Computed values

formula	space group	system	method	remark	result	measured
Cu3Au-type VPt₃	-	-	DFT-LDA	doubtful: it includes the strain energy of another functional's geometry	ΔEf -0.40 eV atom⁻¹	VPt3 (I4/mmm): formation enthalpy = -110 kJ/mol (direct synthesis calorimetry at 1473 K)
ordered Cs₀.₅Rb₀.₅(110) surface	Pm3̄m	12.2-Å-thick slab	DFT-LDA	-	average DOS within approximately ±0.2 eV of the Fermi level 0.781 states/eV per atom	-